formula  expt.  theory  net magnetization [μ_B/atom]
C1b NiMnSb  saturation moment per atom = 1.317 μB (half-Heusler, MgAgAs-type C1b, single crystal, 2 K, SQUID-VSM magnetometry)  DFT-r2SCAN  1.34